DFT results

With DFT-LDA, we obtain for the (100) surface plane of PtPd in P4/nmm (5.5 Å slab) a work function of 5.6 eV.

With DFT (PBE), we obtain for a (001) film of ZrSb (about 8 Å thick, with Pb for the outermost Sb) a work function of 3.8 eV.

With rev-vdW-DF2, we obtain for the (10$\bar{1}$0) surface plane of δ′-niobium mononitride (5.1 Å slab) a work function of 3.8 eV. In experiments on NbN (phase not stated), the work function is 3.92 eV.

With DFT (PBEsol), we obtain for the (001) surface plane of B1 yttrium monoantimonide (9.2 Å slab) a work function of 4.0 eV.

With PW91, we obtain for the (100) surface plane of Nb$_2$GeSe in Imm2 (3.4 Å slab) a work function of 4.9 eV.

With DFT (PBE), we obtain for the (010) surface plane of titanium monosilicide in Cmmm (8.4 Å slab) a work function of 3.6 eV.

With PBE+D3, we obtain for the (110) surface of AuSn4 in Ccce (11.4 Å film) a work function of 4.1 eV.

With DFT-LDA, we obtain for a sheet of Janus PtSSe in P3m1 (4 layers) (remark: doubtful) a work function of 4.6 eV.

Calculations on the (100) surface plane of dinickel boride in I4/mcm (4.9 Å slab) with DFT-LDA yield a work function of 4.5 eV.

Calculations on the (010) surface of NbPt2 in Immm (4.0 Å film) with DFT (PBEsol) yield a work function of 5.4 eV.

With DFT (PBEsol), we obtain for the (001) surface plane of NbTiN$_2$ in I4$_1$/amd (8.6 Å slab) a work function of 3.0 eV.

Calculations on the (110) surface of rock-salt LaTe in Fm-3m (9.0 Å film) with DFT (PBEsol) yield a work function of 2.9 eV.

With DFT-LDA, we obtain for the (0001) surface plane of A7 elemental antimony (7.4 Å slab) a work function of 4.6 eV. When Sb (rhombohedral, R-3m) is measured, the work function is 4.55 eV.

Calculations on the (010) surface plane of Si$_3$GeC$_2$ in Cc (5.0 Å slab) with HSEsol yield a work function of 5.3 eV.

With DFT-LDA, we obtain for an ultrathin sheet of Pt$_2$Se$_3$Te in P3m1 (N = 2 layers) (remark: doubtful) a work function of 5.4 eV.

With rev-vdW-DF2, we obtain for a sheet of PbSnGeTe4 in R3m (2 layers) (remark: doubtful) a work function of 5.4 eV.

Calculations on the (11$\bar{2}$0) surface plane of Li3N-type trisodium nitride (8.9 Å slab) with AM05 yield a work function of 1.5 eV.

Calculations on a (001)-oriented film of Ni$_2$Fe$_3$ (~13 Å thick ({100} of the parent tetragonal lattice), outermost Ni replaced by Co) with r2SCAN+rVV10 yield a work function of 4.2 eV.

Calculations on the (11$\bar{2}$0) surface plane of NbZrC$_2$ in R$\bar{3}$m (8.0 Å slab) with optB88-vdW yield a work function of 3.8 eV.

With DFT (PBE), we obtain for the (101) surface plane of L1₀-ordered AgAu (9.6 Å slab) a work function of 4.9 eV.

With DFT-LDA, we obtain for the (010) surface plane of In$_2$ZrHf in P2$_1$/m (8.2 Å slab) a work function of 4.3 eV.

With DFT (PBEsol), we obtain for the (111) surface plane of palladium (13.4 Å slab) a work function of 5.4 eV. Measurements on the (111) surface of Pd (Fm-3m) find a work function of 5.55 eV ((111) face).

With DFT (r2SCAN), we obtain for the (100) surface plane of CoFeMn in I4mm (7.0 Å slab) a work function of 3.8 eV.

With DFT (PBEsol), we obtain for the (11$\bar{2}$0) surface plane of PdCo in P$\bar{6}$m2 (6.6 Å slab) a work function of 4.7 eV.

Calculations on the (001) surface of PdSb2 in C2/c (9.0 Å film) with DFT-LDA yield a work function of 4.7 eV.

With DFT (r2SCAN), we obtain for a (001)-oriented film of thorium nitride (~13 Å thick) (remark: doubtful) a work function of 1.8 eV.

Calculations on the (001) surface plane of barium monosilicide in Cmcm (4.1 Å slab) with DFT (PBEsol) yield a work function of 2.3 eV.

Calculations on the (11$\bar{2}$0) surface plane of CoIrSi$_4$ in R$\bar{3}$m (5.8 Å slab) with DFT (PBE) yield a work function of 4.8 eV.

Calculations on the (111) surface of LuPd3 in Pm-3m (6.9 Å film) with DFT (PBEsol) yield a work function of 4.4 eV.

With DFT-LDA, we obtain for the (100) surface plane of Fe$_2$CaPAs in I4mm (7.8 Å slab) (remark: doubtful) a work function of 4.4 eV.

With DFT (PBE), we obtain for the (110) surface plane of Fe$_3$Pd in Fm$\bar{3}$m (6.2 Å slab) a work function of 4.5 eV.

With DFT (PBE), we obtain for the (110) surface of FePd3 in Pmmm (8.9 Å film) a work function of 4.9 eV.